We ran GGA-PBE on Hf₂WVO₈ (C2/m) and found that its magnetic moment is 0.25 μ_B/atom.
When Fe₃Co₂Ni (P4/mmm) is calculated with RPBE, the magnetic moment is 2.08 μ_B/atom.
When unstrained Mn3Sn0.5Ge0.5C (alloy, Pm-3m) is measured, the saturation moment per atom is 0.144 μB (1.8 K, isothermal magnetization M(H)). When ordered Mn₃Sn₀.₅Ge₀.₅C (P4/mmm) (under biaxial strain of -4.5% in the (001) plane, other dimensions fixed) is calculated with GGA-PBE, the magnetic moment is 0.55 μ_B/atom.
Experiment gives unstrained Fe0.5Ni0.5 (alloy, Fm-3m) a saturation moment per atom of 1.69 μB (experimental value quoted from Swartzendruber et al.). When NiFe (R-3m) (+1.5% biaxial strain in the (0001) plane, other dimensions held) is calculated with GGA-PBE, the magnetic moment is 1.59 μ_B/atom.